First-principles data

| Compound | Symmetry | lab value | Method | Volume [Å³ per atom] |
|---|---|---|---|---|
| La2AlVO6 | P21/c, No. 14 | - | r2SCAN+U | 11.6 |
| CaGa2As2 | P2/m | - | r²SCAN | 22.9 |
| Fe2P2O7 (iron(II) pyrophosphate) | P21/c, No. 14 | volume 11.11 Å³/atom (298 K, diffraction) | r2SCAN+U | 11.3 |
| AcFeO3 | Pm-3m, No. 221 | - | r2SCAN+U | 12.6 |
| Ca4GeN4 | P21/c, No. 14 | - | r²SCAN | 15.4 |
| K3Nb8O10F4 | P4mm, No. 99 | - | r²SCAN | 15.0 |
| Y3GaO6 | Cmc21, No. 36 | - | r2SCAN0 | 13.1 |
| Ba2Cu2ThS5 | C2/m, No. 12 | volume 23.49 Å³/atom (100 K, diffraction) | r2SCAN+rVV10 | 23.6 |
| Cd2SeS | P3m1 | - | HSEsol | 26.2 |
| K2Mg(CO3)2 (dipotassium magnesium dicarbonate) | R-3m, No. 166 | - | optB86b-vdW | 12.0 |
| TlAsO2 | Cc, No. 9 | - | r2SCAN+rVV10 | 18.3 |
| Cd4Ge2O7(O3) | Imm2 | - | r²SCAN | 17.6 |